Calculated properties

Task: estimate the SevenNet-0 (machine-learned potential) result for La$_3$ScS$_4$ in #221.
Answer: volume 23.7 Å³ per atom

Q: What does HSEsol give for HfH$_2$SeS in #12 (remark: doubtful: it includes the strain energy of another functional's geometry)?
A: The energy of mixing from HfH2Se2 and HfH2S2 in the C2/m structure is 1.937 meV/atom.

Q: What does HSE06 hybrid DFT give for CaAg4P2 in Cmmm (at 5 GPa)?
A: The density of states within about 0.2 eV of the Fermi level is 0.181 states/eV per atom.

Q: What does PET-OMAD-S+D3(BJ) (machine-learned potential) give for In$_4$SeS$_3$ in #8 (remark: without LO-TO splitting)?
A: The top optical phonon is 309 cm⁻¹.

Q: What does DFT (PBEsol) give for SrMg$_7$O$_8$ in #156?
A: The volume is 12.9 Å³ per atom.

Q: What does SevenNet-l3i5 (machine-learned potential) give for CoPtF$_6$ in #148 (under biaxial strain of +1.6% in the (10$\bar{1}$0) plane)?
A: The volume is 13.5 Å³ per atom.
Experiment gives unstrained CoPtF6 (R-3) a volume of 12.46 Å³/atom (diffraction).

Task: estimate the PBEsol+D3(BJ) result for Al$_2$In$_2$AsBi$_3$ in #25 (remark: doubtful: it includes the strain energy of another functional's geometry).
Answer: energy of mixing from Al4AsBi3 and In4AsBi3 in the Pmm2 structure 3.705 meV/atom

Q: What does r2SCAN meta-GGA give for RhCuTe$_4$ in #10 (under 8 GPa pressure)?
A: The theoretical band gap is 0.00 eV.

Q: What does DFT (PBEsol) give for Na$_3$HF$_2$ in #71?
A: The lowest optical phonon at the zone centre (negative if imaginary) is 150.2 cm⁻¹, the mean electronic relative permittivity is 2.231 and the long-wavelength refractive index (mean over directions) is 1.494.

Q: What does DFT (PBEsol) give for LuSc$_2$N in #166?
A: The lowest optical phonon at the zone centre (negative if imaginary) is 46.06 cm⁻¹, the resistivity from phonons at 300 K (in the basal plane) is 120.9 μΩ cm, the resistivity from phonons at 300 K (along c) is 123.2 μΩ cm, the electron-phonon coupling constant λ is 0.898 and the electrons' mean free path at 300 K is 1.839 nm.

Task: estimate the HSE06 hybrid DFT result for LaS$_2$ in #12.
Answer: lowest optical phonon at the zone centre (negative if imaginary) 70.91 cm⁻¹

Task: estimate the DFT (PBEsol) result for CaYZn4 in F-43m.
Answer: resistivity at 300 K 21.9 μΩ cm

Q: What does DFT-LDA give for VCoGe in #194?
A: The lowest optical phonon at the zone centre (negative if imaginary) is 92.58 cm⁻¹.

Task: estimate the HSE06 hybrid DFT result for BaSrI4 in R-3m.
Answer: volume 45.4 Å³ per atom

Task: estimate the r2SCAN+SOC result for LaPdAl in P-6m2.
Answer: density of states within about 0.2 eV of the Fermi level 0.767 states/eV per atom and mean Fermi velocity 4.488 10⁵ m/s

Task: estimate the HSE06+BSE result for zinc-blende BeO (under biaxial strain of +3% in the (001) plane).
Answer: binding energy of the lowest direct exciton 0.605 eV, energy of the lowest bright exciton 8.297 eV and refractive index at 589 nm with excitons 1.830
Experiment gives unstrained BeO (hexagonal, P63mc) a refractive index of 1.719 (293 K). Experiment gives unstrained BeO (wurtzite, P63mc) an exciton binding energy of 175 meV.

Q: What does r2SCAN+D3(BJ)-ATM give for Li$_3$Ag$_2$AuF$_6$ in #12 (remark: without LO-TO splitting)?
A: The top optical phonon is 521 cm⁻¹.

Q: What does HSE06 hybrid DFT give for In$_4$HfO$_8$ in #12?
A: The theoretical smallest direct gap is 3.270 eV, the shear modulus (Hill average) is 48.46 GPa, the Young's modulus (Hill average) is 129.6 GPa, the Poisson's ratio (Hill average) is 0.337, the longitudinal speed of sound in a polycrystal is 5.434 km/s and the transverse speed of sound in a polycrystal is 2.692 km/s.

Q: What does WC give for ZrTiTa$_4$Mo$_6$ in #12 (under 7.5 GPa pressure)?
A: The density of states within about 0.4 eV of the Fermi level is 0.973 states/eV per atom.

Q: What does WC give for TaZn in #123?
A: The resistivity times mean free path, ρλ (along c) is 22.55 10⁻¹⁶ Ω m².

Task: estimate the r2SCAN meta-GGA result for MgHgZn$_2$Se$_4$ in #115 (under biaxial strain of -4.5% in the (001) plane).
Answer: volume 24.3 Å³ per atom

Task: estimate the rVV10 result for ZrMoS$_4$ in #8.
Answer: density of states within about 0.2 eV of the Fermi level 0.635 states/eV per atom

Q: What does AM05 give for CuInSb in #129?
A: The volume is 21.7 Å³ per atom.

Q: What does HSE06 hybrid DFT give for Zn$_3$S$_2$Te in #156 (under biaxial strain of -0.5% in the (0001) plane)?
A: The theoretical smallest direct gap is 1.243 eV.

Q: What does HISS give for GaBiO$_4$ in #65 (shear strain of +6.75% between the [100] and [001] directions)?
A: The theoretical band gap is 2.41 eV.

Q: What does SevenNet-l3i5 (machine-learned potential) give for La$_2$NiZn in #38 (remark: doubtful: it relaxed to a cell whose proportions differ from the given one's by over 8%)?
A: The energy of formation is -0.32 eV per atom.

Task: estimate the SevenNet-0 (machine-learned potential) result for Ru$_4$NiRh$_3$P$_4$ in #215.
Answer: volume 14.2 Å³ per atom

Q: What does r2SCAN0 give for Ga$_3$BP$_4$ in #115?
A: The volume is 17.8 Å³ per atom.

Q: What does DFT (PBEsol) give for SrCd$_2$As$_2$O$_8$ in #148?
A: The theoretical band gap is 1.96 eV.

Q: What does SG4 give for Nb$_4$NiRu in #10?
A: The volume is 15.9 Å³ per atom.

Q: What does r2SCAN meta-GGA give for ZrCu6Al in P4/mmm (remark: doubtful: two programs disagree under PBEsol)?
A: The lattice constant a is 3.994 Å and the lattice constant c is 6.699 Å.

Task: estimate the r2SCAN meta-GGA result for Nb$_5$VCN$_5$ in #156.
Answer: density 7.799 g/cm³, mean distance to the nearest neighbour 2.192 Å, lattice constant a 2.941 Å, lattice constant c 16.99 Å and mean distance from the V site to its 6 nearest neighbours 2.133 Å